Q: What does RPBE give for KSc2TaO6 (P4mm)?
A: The formation energy from the elements is -2.68 eV atom⁻¹.

Task: estimate the LDA result for InB7P8 (P-6m2) (remark: doubtful: it includes the strain energy of another functional's geometry).
Answer: formation energy from the elements 0.28 eV atom⁻¹

Q: What does GGA-PBEsol give for tetragonal CoNiSi4 (P4/mmm)?
A: The formation energy from the elements is -0.54 eV atom⁻¹.

Task: estimate the optB88-vdW result for monoclinic ordered CoGe0.25Si0.75 (P2_1).
Answer: formation energy from the elements -0.35 eV atom⁻¹

Task: estimate the GGA-PBEsol result for ZrNbN2 (P4/mmm).
Answer: formation energy from the elements -1.57 eV atom⁻¹

Task: estimate the r²SCAN result for monoclinic GeHfO4 (P2_1) (remark: doubtful: it includes the strain energy of another functional's geometry).
Answer: formation energy from the elements -2.64 eV atom⁻¹

Q: What does revTPSS give for NiPt3Si4 (I4mm) (remark: doubtful: it includes the strain energy of another functional's geometry)?
A: The formation energy from the elements is -0.60 eV atom⁻¹.

Task: estimate the PBE+D3(BJ) result for rhombohedral InAuI4 (R-3m).
Answer: formation energy from the elements -0.46 eV atom⁻¹

When ZrTiO4 (Pbcn) is measured, the formation enthalpy is -2024.1 kJ/mol, or -3.4964 eV/atom (298 K).
Task: estimate the GGA-PBE result for ZrTiO4 (Pc).
Answer: formation energy from the elements -3.24 eV atom⁻¹

Q: What does PET-OMAD-S (machine-learned potential) give for trigonal CaZn2AsBi (P3m1)?
A: The formation energy from the elements is -0.42 eV atom⁻¹.

Task: estimate the GGA-PBE result for orthorhombic GaFeSc (Amm2).
Answer: formation energy from the elements -0.43 eV atom⁻¹

Q: What does GGA-PBE give for orthorhombic RuMg2O4 (Cmce) (remark: doubtful: it includes the strain energy of another functional's geometry)?
A: The formation energy from the elements is -1.63 eV atom⁻¹.

Experimentally, HfO2 (P21/c) has a formation enthalpy of -1145 kJ/mol (298 K, Barin thermochemical tables).
Task: estimate the r²SCAN result for tetragonal hafnia.
Answer: formation energy from the elements -3.88 eV atom⁻¹

Q: What does optB88-vdW give for trigonal TiMo3S5Se3 (P3m1) (remark: doubtful: it includes the strain energy of another functional's geometry)?
A: The formation energy from the elements is -0.86 eV atom⁻¹.

Task: estimate the GGA-PBE result for HfZrCu6B (P4mm).
Answer: formation energy from the elements -0.01 eV atom⁻¹

Q: What does GGA-PBEsol give for rhombohedral NiMgO2 (R-3m)?
A: The formation energy from the elements is -1.72 eV atom⁻¹.